| Formula | Space group | Case | Theory | Remark | Result | measured |
|---|---|---|---|---|---|---|
| SnSSe | - | two-dimensional structure | MS2 | doubtful | valence band maximum below the vacuum level 6.60 eV | - |
| InGa4P5 | I-4m2, no. 119 | - | PET-OMAD-S+D3(BJ) (machine-learned potential) | without LO-TO splitting | maximum zone-center phonon frequency (no LO-TO splitting) 378 1/cm | - |
| Fe3Co4Ni2Si3 | P-3m1, no. 164 | - | GGA-PBE | - | spin polarization near the Fermi level -49.78 %; max. atomic spin moment m_s 2.762 μB | - |
| RbO3Cl | R3m, no. 160 | - | r²SCAN | doubtful | c-axis lattice parameter 8.121 angstrom | a = 6.092, c = 8.129 Å (KBrO3 type) |
| Sn2GeSi5 | Cmm2, no. 35 | - | MACE-MPA-0 (machine-learned potential) | without LO-TO splitting | maximum zone-center phonon frequency (no LO-TO splitting) 385 1/cm | - |
| Pb2ZnSe3 | P-3m1, no. 164 | fixed Pb2CdSe3 cell | PET-MAD-S 1.6 (machine-learned potential) | - | elastic stiffness constant C11 31.59 GPa; elastic stiffness constant C12 66.27 GPa; elastic stiffness constant C13 31.38 GPa; elastic stiffness constant C33 76.02 GPa; elastic stiffness constant C44 10.45 GPa | - |
| MnP-type NiSi | Pnma, no. 62 | (010) plane strained biaxially by -3%, remaining dimensions unchanged | LDA | doubtful: the k-mesh, or the interpolation on it, may be too coarse | density of states N(E) averaged over approximately E_F ± 0.2 eV 0.221 states/eV per atom | - |
| Y2TlP3 | P-6m2 | on the lattice of Y2InP3 | WC | - | density of states N(E) averaged over approximately E_F ± 0.2 eV 0.272 states/eV per atom | - |
| Li2SiO3 | Cmc2_1, no. 36 | - | HSE03 | - | calculated energy gap 6.66 eV | - |
| CoBi2FeO6 | C2/m, no. 12 | fixed TiBi2FeO6 cell | GGA-PBEsol | doubtful | max. atomic spin moment m_s 3.052 μB | - |
| Na4TiSiF12 | R-3m | - | GGA-PBEsol | - | V/N 12.5 Å^3/atom | - |
| La6ZnInC2 | P4/mmm, no. 123 | - | r²SCAN | - | density of states N(E) averaged over approximately E_F ± 0.2 eV 0.868 states/eV per atom | - |
| SnSi6C7 | I-4m2, no. 119 | biaxial ε_∥ = -1%, (001) plane | PET-OMat-S (machine-learned potential) | - | V/N 11.1 Å^3/atom | - |
| Rb2CuSbCl6 | P-3m1 | - | GGA-PBEsol | - | electron effective mass m* 0.61 m_e | - |
| In2PAs | P-4m2, no. 115 | - | MACE-MPA-0 (machine-learned potential) | - | G_VRH 24.39 GPa; isotropic Young's modulus in the Voigt–Reuss–Hill (VRH) scheme 64.56 GPa; elastic stiffness constant C11 100.3 GPa; elastic stiffness constant C12 32.14 GPa; elastic stiffness constant C13 50.90 GPa; elastic stiffness constant C33 79.93 GPa | - |
| Hg5S3Se2 | R3m, no. 160 | - | PET-MAD-S 1.6 (machine-learned potential) | - | V/N 27.6 Å^3/atom | - |
| Bi2O2Se | I4/mmm | at 1.5 GPa | GGA-PBE | - | lattice parameter a 3.907 angstrom; c-axis lattice parameter 12.29 angstrom; density ρ 9.362 g/cm3; ⟨d_NN⟩ 2.526 angstrom; minimum first-shell distance around Se 3.295 angstrom; longest Se–X distance (X = first-shell neighbor) 3.907 angstrom | Bi2O2Se (tetragonal layered, I4/mmm) at ambient pressure: a = 3.88, c = 12.16 Å |
| VFeCoGe | F-43m | - | GGA-PBE | - | E_form -0.22 eV per atom | - |
| MnNi2O4 | Fd-3m | - | SevenNet-l3i5 (machine-learned potential) | not the ground state | lowest Γ-point phonon frequency excluding acoustic modes (imaginary reported as negative) 130.4 1/cm | - |
| KYHf2O6 | P4/mmm, no. 123 | - | SevenNet-0 (machine-learned potential) | - | V/N 13.7 Å^3/atom | - |
| trigonal Te | - | -1.5% [11-20] uniaxial strain | PBE+D3(BJ) | - | V/N 31.5 Å^3/atom | unstrained Te (P3121): volume 33.99 Å³/atom (diffraction) |
| RhCuAl2 | Fm-3m, no. 225 | - | revPBE | - | density of states N(E) averaged over approximately E_F ± 0.2 eV 0.360 states/eV per atom; ⟨v_F⟩ 8.375 10⁵ m/s | - |
| Zn2LaTaN4 | I-4m2, no. 119 | under 6 GPa | GGA-PBEsol | - | lattice parameter a 4.322 angstrom; c-axis lattice parameter 10.62 angstrom; density ρ 8.482 g/cm3; ⟨d_NN⟩ 2.137 angstrom; ⟨d_NN⟩ (Zn site, 4-fold coordination) 2.204 angstrom | - |
| Bi2CoAlO6 | Pmm2, no. 25 | biaxial ε_∥ = -0.8%, (001) plane | rev-vdW-DF2 | not the ground state | V/N 12.6 Å^3/atom | - |
| In4Te2SeS | P3m1, no. 156 | biaxial ε_∥ = -2%, (0001) plane | PBE+D3(BJ) | without LO-TO splitting | maximum zone-center phonon frequency (no LO-TO splitting) 244 1/cm | - |
| Si3GeO8 | Pmmm, no. 47 | uniaxial ε_[100] = +1.5%, ε_⊥ = 0 | GGA-PBEsol | - | hole effective mass (harmonic mean over directions) 1.238 m_e; strain energy E_s 3.449 meV per atom; applied uniaxial stress (σ > 0 for tension) 9.424 GPa | - |
| alpha-cristobalite SiO2 | - | -1.5% [001] uniaxial strain | optB88-vdW | - | calculated energy gap 5.48 eV | unstrained SiO2 (quartz, P3121): band gap 9.0 eV (approximate) |
| Hf2CoNi3Si4 | C222, no. 21 | biaxial ε_∥ = -0.75%, (001) plane | GGA-PBE | - | net spin moment 0.09 μB per atom | - |
| rhombohedral BiFeO3 | R3c, no. 161 | +1% [11-20] uniaxial strain | MACE-MPA-0 (machine-learned potential) | not the ground state | V/N 13.2 Å^3/atom | unstrained BiFeO3 (R3c): volume 12.36 Å³/atom (296 K, diffraction) |
| TiAu2 | I4/mmm, no. 139 | - | GGA-PBEsol | - | V/N 16.4 Å^3/atom | volume 16.74 Å³/atom (diffraction) |
| Ga4TeSe2S | P3m1 | P3m1 order with 12% unlike pairs | rev-vdW-DF2 | doubtful: it includes the strain energy of another functional's geometry | energy relative to the P3m1 ordering with 25% unlike pairs -0.005 meV per atom | - |
| Y2Ge2S5 | - | two-dimensional structure | r²SCAN | - | E_vac − E_CBM 5.67 eV | - |